Within SevenNet-l3i5 (machine-learned potential), Hf5Nb3C8 in P4mm is found to have a volume of 12 Å³ per atom.
Mn3CuAs2 in P4mm (+3.6% uniaxial strain along [110]) was studied in PET-OMat-S (machine-learned potential), where its volume equals 14 Å³ per atom.
cuprous aluminum chloride in Cmmm was studied in GGA-PBEsol, where its volume equals 21 Å³ per atom. Experiment gives CuAlCl4 (Pna21) a volume of 25.06 Å³/atom (293 K, diffraction).
CoCuAl4 in R-3m was studied in GGA-PBE, where its volume equals 16 Å³ per atom.
Cs2MoCl3Br3 in R3m was studied in GGA-PBE, where its volume equals 35 Å³ per atom.
CuAlNBr in I212121 (-1.6% biaxial strain in the (001) plane) was studied in GGA-PBEsol, where its volume equals 16 Å³ per atom.
zinc germanium dinitride in P3m1 was studied in GGA-PBEsol, where its volume equals 12 Å³ per atom. In experiments on ZnGeN2 (Pna21), the volume is 11.40 Å³/atom (diffraction).
ordered Cd0.5Mg0.5CS3 in R-3 (+0.5% biaxial strain in the (0001) plane) was studied in GGA-PBE, where its volume equals 20 Å³ per atom.
ordered Mg2Hf0.5Ti0.5O4 in P222_1 (+0.8% biaxial strain in the (001) plane) was studied in r²SCAN, where its volume equals 11 Å³ per atom.
TiCo2Ni in P4/mmm (+0.8% biaxial strain in the (100) plane) was studied in MACE-MPA-0 (machine-learned potential), where its volume equals 12 Å³ per atom.
Within LDA, CuSe in F-43m is found to have a volume of 19 Å³ per atom. In the lab, CuSe (P63/mmc) shows a volume of 19.31 Å³/atom (diffraction).
Within MACE-MPA-0 (machine-learned potential), α-Sn in Fd-3m (at 1.5 GPa) is found to have a volume of 34 Å³ per atom. When Sn (Fd-3m) at ambient pressure is measured, the volume is 34.19 Å³/atom (diffraction).